Simulation summary

Compound  Space group  System  Functional  Remark  Computed VBM–CBM gap [eV]  lab value
tetragonal K2TeBr4I2  I4/m  +3% (001) biaxial strain, out-of-plane dimension fixed  TPSSh  -  2.5  -
tetragonal CaSr3Br8  I4/mmm  uniaxial strain ε = +3% along [001]  HSE06  -  5.0  -
sphalerite ZnTe  -  -  HSE06  -  2.2  band gap = 2.26 eV (cubic, 300 K)
BiAsSe  C2/m  at 0.5 GPa  HSE06+D3(BJ)  -  0.0  -
alpha-MgH2  P42/mnm  -  SCAN  -  4.4  -
PdSi  P4/nmm  -  HSE12s  -  0.0  PdSi (B31, Pnma): band gap = 0 eV (a metal, no gap)
orthorhombic AlInPAs  Pmm2  +3% (001) biaxial strain, out-of-plane dimension fixed  HSE06  -  1.5  -
rhombohedral TiAs2S6  R3  -  r²SCANh+SOC  -  2.1  -
KNaZn2Sb2  P-3m1  -  PBE0-1/3  -  2.6  -
cubic HgF2  -  -  PBEsol  -  0.8  -
cinnabar (HgS)  -  ε_biax = -1.6% in the (11-20) plane  HSE06+D3(BJ)  -  2.0  unstrained HgS (red HgS, P3121): band gap = 2.1 eV
trigonal In4P2AsSb  P3m1  ε_biax = -1% in the (0001) plane  PBEsol  -  0.0  -
tetragonal CdAg2GeS4  I-4  -  HSE06  -  2.0  CdAg2GeS4 (orthorhombic, Pna2_1, Pna21): band gap = 2.32 eV
trigonal Be7MgS5Se3  P3m1  -  r²SCAN0+SOC  -  4.2  -
cubic Al2PdAg  Fm-3m  -  HSE06  -  0.0  -
triclinic Al4Te3SeAt4  P1  under 2 GPa pressure  HSE06+D3  -  1.9  -
orthorhombic AlGa3P3N  Amm2  -  r2SCAN  -  0.0  -
orthorhombic Al3BSb4  Amm2  -  PBEsol  -  0.0  -
MoSnO4  P213  -  HSE06  -  4.3  -
MoWO6  Pma2  -  LDA  -  1.3  -
tetragonal Tl2HSBr  P4mm  keeping the Tl2HSI lattice  HSE06  -  2.3  -
Fe3Co4Ge  P4/mmm  at 8 GPa  rev-vdW-DF2  -  0.0  -
rhombohedral Al4InAs4Sb  R3m  -  r2SCAN  -  1.0  -
rhombohedral SiP  R-3m  ε_biax = +2% in the (0001) plane  LDA  doubtful: the gap is so narrow that the bands may be crossed or inverted  0.1  unstrained SiP (Cmc21): band gap = 1.71 eV